First-principles data

BaAu₂InSn [I4̄m2] | SCAN+rVV10 | computed band gap: 0.0 eV
GaAl2P3 [P3m1], -2.4% uniaxial strain along [0001], other dimensions held | HSE06 | computed band gap: 2.1 eV
LaSeO₃F [P1̄], uniaxial [001] strain of -3% | evGW0@r²SCAN | computed band gap: 7.9 eV
α-tin(II) selenide [Pnma], [100] axis strained by +1.6%, remaining dimensions unchanged | mTASK | computed band gap: 1.4 eV; vs lab value: unstrained SnSe (orthorhombic alpha-SnSe, Pnma): band gap = 0.96 eV (single crystal, 300 K)
Na₂LiBrI₂ [Cmcm] | r²SCAN | computed band gap: 4.6 eV
Mg2Ti2Au2AgZn [P-4m2] | PBEsol | computed band gap: 0.0 eV
AgCd₂GaTe₄ [I4̄2m], ε_biax = +1% in the (001) plane, all other strains zero | HSE06 | computed band gap: 1.3 eV
Al₂ZnSnN₄ [Pm], same cell size and shape as Sc₂ZnSnN₄ | HSE06 | computed band gap: 1.7 eV
Zn₂Cd₂SSe₂Te [Cm] | optB88-vdW | computed band gap: 0.5 eV
Ag2Au [I4/mmm], +3% biaxial strain in the (001) plane | HSEsol+SOC | computed band gap: 0.0 eV
Nb8Ni3Ru [C2/m], -1% biaxial strain in the (001) plane | PBEsol | computed band gap: 0.0 eV
HfSiC2 [P3m1], +1% uniaxial strain along [0001] | OFR2 | computed band gap: 1.2 eV
K₂MgCdP₂ [P4̄m2], same cell size and shape as K₂MgCdAs₂ | GW (G0W0@r²SCAN) | computed band gap: 1.7 eV
YLuPAsO₈ [I4̄m2], same cell size and shape as YLuVAsO₈ | HSE06 | computed band gap: 6.0 eV
Pb₂TeBr₂ [R3̄m] | rVV10 | computed band gap: 1.5 eV
GeCO₂Cl [C2/m] | r²SCAN+rVV10 | computed band gap: 2.6 eV